| Crystal | Symmetry | Case | Method | Remark | Result | experiment |
|---|---|---|---|---|---|---|
| WSI4 | P-1, #2 | - | r2SCAN+D3(BJ) | - | direction-averaged hole mass mh (harmonic mean) 1.055 m_0; median energy of optical excitations 2.261 eV | - |
| SrIn2SnO6 (strontium indium tin oxide) | R-3, #148 | - | HSE06 | doubtful | direction-averaged hole mass mh (harmonic mean) 1.752 m_0 | - |
| Zn3PbSSe3 | Pmm2, #25 | +1.5% uniaxial deformation along [010] | GLLB-SC | doubtful | direction-averaged hole mass mh (harmonic mean) 0.778 m_0 | - |
| CaSO | Imm2 | - | PBEsol | - | direction-averaged hole mass mh (harmonic mean) 1.175 m_0 | - |
| SnGeO4 | Cmmm, #65 | +2.4% (100) biaxial strain | vdW-DF-C09 | - | direction-averaged hole mass mh (harmonic mean) 1.463 m_0 | - |
| K2InBiI6 (potassium indium bismuth iodide) | R3, #146 | - | r²SCAN | - | direction-averaged hole mass mh (harmonic mean) 0.236 m_0; Hill shear modulus 4.23 GPa; aggregate Young's modulus Y (VRH) 11.42 GPa; elastic constant C11 18.72 GPa; elastic constant C12 11.22 GPa | - |
| Cs2HI | P4/mbm, #127 | - | PBEsol | - | direction-averaged hole mass mh (harmonic mean) 2.814 m_0 | - |
| Sr2TeCl2 | R-3m | - | r2SCAN+D3(BJ) | - | direction-averaged hole mass mh (harmonic mean) 0.728 m_0; Hill shear modulus 9.84 GPa; aggregate Young's modulus Y (VRH) 25.20 GPa; elastic constant C11 53.98 GPa; elastic constant C12 15.55 GPa | - |
| FeNb2S6 (iron niobium sulfide) | Cm, #8 | +1.6% uniaxial deformation along [010] | rVV10 | doubtful | direction-averaged hole mass mh (harmonic mean) 1.948 m_0 | - |
| Sn3Pb5O8 (tin lead oxide) | I4mm, #107 | - | r²SCAN | - | direction-averaged hole mass mh (harmonic mean) 1.700 m_0; median energy of optical excitations 5.046 eV | - |
| SiC | P3m1, #156 | -1% uniaxial deformation along [1-100] | mBJ | - | direction-averaged hole mass mh (harmonic mean) 0.642 m_0; median energy of optical excitations 8.464 eV | unstrained SiC (phase not stated): hole mass 1 m_e |
| C7H4I2Se | P21/m, #11 | at the lattice parameters of C7H4Br2Se | PBEsol+D3(BJ) | doubtful | direction-averaged hole mass mh (harmonic mean) 1.175 m_0 | - |
| GaBN2 | C2/m, #12 | - | LDA | doubtful | direction-averaged hole mass mh (harmonic mean) 0.738 m_0 | - |
| ZrLaNO2 | Pmma, #51 | - | r²SCAN | doubtful | direction-averaged hole mass mh (harmonic mean) 0.661 m_0 | - |
| Sn2SeTe | Pmn21 | +2.4% uniaxial strain along [100], other dimensions held | LDA | - | direction-averaged hole mass mh (harmonic mean) 0.357 m_0 | - |
| CCl3F3Sn | C2/m, #12 | - | BEEF-vdW | doubtful | direction-averaged hole mass mh (harmonic mean) 4.124 m_0 | - |
| Fr2NaLiTe2 (francium sodium lithium telluride) | P-4m2, #115 | - | MVS | - | direction-averaged hole mass mh (harmonic mean) 0.877 m_0 | - |
| M'-TaYO4 | P2/c, #13 | - | optB88-vdW | - | direction-averaged hole mass mh (harmonic mean) 1.979 m_0 | - |
| Mg4Hg3CdS2Se6 | Cm, #8 | +1% uniaxial deformation along [010] | PBEsol+D3(BJ) | - | direction-averaged hole mass mh (harmonic mean) 0.238 m_0 | - |
| MgZn3Te4 (magnesium zinc telluride) | P-43m, #215 | - | PBEsol | - | direction-averaged hole mass mh (harmonic mean) 0.226 m_0; Hill shear modulus 19.43 GPa; aggregate Young's modulus Y (VRH) 51.12 GPa; elastic constant C11 63.03 GPa; elastic constant C12 37.59 GPa | - |
| Lu2CCl2 | R-3m | at 2 GPa | PBEsol+D3(BJ) | - | direction-averaged hole mass mh (harmonic mean) 0.839 m_0 | - |
| Bi2GeO5 | Cmc21, #36 | ε = -3.6% along [010], all other strain components zero | PBEsol | - | direction-averaged hole mass mh (harmonic mean) 1.464 m_0; energy relative to the unstrained structure 8.703 meV per atom; uniaxial tensile stress (negative in compression) -5.292 GPa | - |
| Pb3Cd2S3Se2 | Imm2, #44 | - | r²SCAN | - | direction-averaged hole mass mh (harmonic mean) 1.717 m_0 | - |
| BiAc2Li4Cs2Sb3 | Cm, #8 | - | r2SCAN+D3(BJ)-ATM | - | direction-averaged hole mass mh (harmonic mean) 0.305 m_0 | - |
| ZrS3 (zirconium sulfide) | Cmcm, #63 | +1.5% uniaxial deformation along [001] | LDA | - | direction-averaged hole mass mh (harmonic mean) 2.147 m_0 | unstrained ZrS3 (P21/m): hole mass 0.87 m_e (along b, nano-ARPES) |
| vacancy-ordered double perovskite Rb2SeBr6 | Fm-3m, #225 | - | LDA | doubtful | direction-averaged hole mass mh (harmonic mean) 1.133 m_0 | - |
| NaTaO3 | Pnma | at 3 GPa | PBEsol | doubtful | direction-averaged hole mass mh (harmonic mean) 2.397 m_0 | - |
| C28H14O6 | P21/c, #14 | at a pressure of 8 GPa | LDA | - | direction-averaged hole mass mh (harmonic mean) 1.347 m_0 | - |
| C6H3I2NSe3 | P-1, #2 | - | LDA | doubtful | direction-averaged hole mass mh (harmonic mean) 2.001 m_0 | - |
| CsLaSeTe | R3m, #160 | - | r²SCAN | - | direction-averaged hole mass mh (harmonic mean) 0.632 m_0; Hill shear modulus 16.58 GPa; aggregate Young's modulus Y (VRH) 41.89 GPa; elastic constant C11 53.67 GPa; elastic constant C12 16.67 GPa | - |
| Zn3HgSSe3 | Cm, #8 | -1.2% (001) biaxial strain | r²SCAN | - | direction-averaged hole mass mh (harmonic mean) 0.261 m_0; energy relative to the unstrained structure 1.981 meV per atom; average in-plane stress (σxx + σyy)/2 (tensile > 0) -1.086 GPa | - |
| CsNbI5Cl | P1 | - | PBEsol | doubtful | direction-averaged hole mass mh (harmonic mean) 0.624 m_0 | - |